DFT results

Q: What does PET-OMAD-S (machine-learned potential) give for AlNbO4 [P-4m2]?
A: The lowest optical phonon frequency at Γ (imaginary shown as negative) is -80.95 1/cm.

Q: What does PBE+D3(BJ) give for CdSnPSb [R3m]?
A: The lowest optical phonon frequency at Γ (imaginary shown as negative) is 40.16 1/cm.

Task: estimate the PET-OMAD-S (machine-learned potential) result for ZrMo5N6 [C2/m].
Answer: lowest optical phonon frequency at Γ (imaginary shown as negative) 142.3 1/cm

Q: What does PET-MAD-S 1.6 (machine-learned potential) give for Cs2FCl [R-3m]?
A: The lowest optical phonon frequency at Γ (imaginary shown as negative) is 51.30 1/cm.

Task: estimate the DFT-LDA result for Si3H [P-3m1] (+2% biaxial strain in the (0001) plane).
Answer: lowest optical phonon frequency at Γ (imaginary shown as negative) 79.62 1/cm

Q: What does PET-OMat-S (machine-learned potential) give for GaVCGe [P3m1]?
A: The lowest optical phonon frequency at Γ (imaginary shown as negative) is 73.68 1/cm.

Task: estimate the PBE+D3(BJ) result for rhombohedral SbI3 [R-3] (+1% biaxial strain in the (0001) plane, other dimensions held).
Answer: lowest optical phonon frequency at Γ (imaginary shown as negative) 35.47 1/cm, mean clamped-ion dielectric constant 7.345, long-wavelength refractive index n_∞ averaged over polarisation directions 2.710 and extraordinary minus ordinary refractive index -0.341
Experimentally, unstrained SbI3 (R-3) has an electronic permittivity of 4.4 (along c), a refractive index of 2.78 (at 589 nm, 298 K) and a size of the birefringence of 0.46 (single crystal, at 700 nm, 295 K, uniaxial negative).

Task: estimate the r2SCAN meta-GGA result for YNiBi [F-43m] (on the lattice of YPtBi) (remark: doubtful: the smearing may have much effect on the result).
Answer: lowest optical phonon frequency at Γ (imaginary shown as negative) 108.8 1/cm

Task: estimate the PET-OMat-S (machine-learned potential) result for HfMn6Ga6 [P6/mmm].
Answer: lowest optical phonon frequency at Γ (imaginary shown as negative) 63.65 1/cm

Task: estimate the EAM (force field) result for CoNiCu [Cm].
Answer: lowest optical phonon frequency at Γ (imaginary shown as negative) 124.1 1/cm

Task: estimate the GGA-PBE result for δ2-MoN (at 5 GPa).
Answer: lowest optical phonon frequency at Γ (imaginary shown as negative) 154.0 1/cm

Task: estimate the PET-OMat-S (machine-learned potential) result for MgLa2S4 [Fd-3m] (at 1.5 GPa).
Answer: lowest optical phonon frequency at Γ (imaginary shown as negative) 21.80 1/cm